DFT (PBEsol) run on germanium telluride, 2D form, ε_biax = -1.5% in plane finished: calculated lowest direct band-gap energy E_dir = 0.544 eV
r2SCAN+rVV10 run on ZrHfO4 in P-4m2, +2.4% uniaxial strain along [110] finished: calculated lowest direct band-gap energy E_dir = 4.662 eV
DFT (PBE) run on Zn2WGeO6 in R3 finished: cell volume per atom = 13 Å³/atom
rigid-ion Morse (force field) run on orthorhombic perovskite barium titanate (remark: doubtful) finished: cell volume per atom = 13 Å³/atom [experiment: volume 12.85 Å³/atom (diffraction)]